| Formula | Symmetry | System | Functional | Remark | Result | measured |
|---|---|---|---|---|---|---|
| Mg3Hg2SeTe4 | R3m | -2% biaxial strain in the (0001) plane | DFT (r2SCAN) | - | calculated band gap 0.79 eV | - |
| Zr5Al2C3 | R-3m | - | PET-OMat-S (machine-learned potential) | - | volume 16.6 Å³ per atom | - |
| CoNiAl | P3m1 | - | DFT-PBEsol | - | lowest optical phonon at the zone centre (negative if imaginary) 76.88 cm⁻¹ | - |
| Cs2InBiI6 | R3 | - | optB88-vdW | - | calculated band gap 0.56 eV | - |
| Mg2VO3 | Immm | +2% uniaxial strain along [010] | hybrid DFT (HSE06) | - | longest distance from O to its first shell of neighbours 2.170 Å; mean transverse strain -0.375 % | - |
| Cs2IrF6 | Fm-3m | - | TM | - | density of states within about 0.2 eV of the Fermi level 0.907 states/eV per atom; spin polarisation near the Fermi level -99.81 %; largest spin moment on one atom 0.710 μB | - |
| Cr6InSi | Pm-3 | -2% biaxial strain in the (001) plane | DFT (r2SCAN) | - | calculated band gap 0.00 eV | - |
| inverse Heusler Fe2CoGe | - | +2% biaxial strain in the (110) plane, other dimensions held | PBEsol+DMFT | - | largest lasting moment of a d shell in the paramagnet 2.491 μB; largest instantaneous moment of a d shell 2.709 μB | - |
| lutetium tantalate | Cmc21 | - | DD-r²SCANH | - | calculated band gap 5.75 eV | - |
| GaInP2 | P3m1 | - | DFT-PBEsol | without LO-TO splitting | highest zone-center phonon frequency 364 cm⁻¹ | GaInP2 (alloy, F-43m): highest zone-centre phonon 372 cm⁻¹ (infrared transmission) |
| C7H4F2Se | P21/m | - | r²SCAN+D3(BJ)-ATM | - | lowest optical phonon at the zone centre (negative if imaginary) 24.41 cm⁻¹; mean electronic relative permittivity 3.529; long-wavelength refractive index (mean over directions) 1.879 | - |
| Ag2BiSbO4 | C2 | on the lattice of K2BiSbO4 | DFT-PBEsol | - | lowest optical phonon at the zone centre (negative if imaginary) 34.48 cm⁻¹ | - |
| Ti2NbCo8Al | Fmmm | - | hybrid DFT (HSE06) | - | density of states within about 0.4 eV of the Fermi level 0.406 states/eV per atom | - |
| LaGaBi2 | P6/mmm | - | DFT (r2SCAN) | - | formation energy -0.69 eV per atom | - |
| NaScTe2 | P63/mmc | - | hybrid DFT (HSE06) | - | formation energy -1.38 eV per atom | - |
| LiCu2SbSe4 | I-42m | - | hybrid DFT (HSE06) | - | calculated smallest direct gap 0.710 eV | - |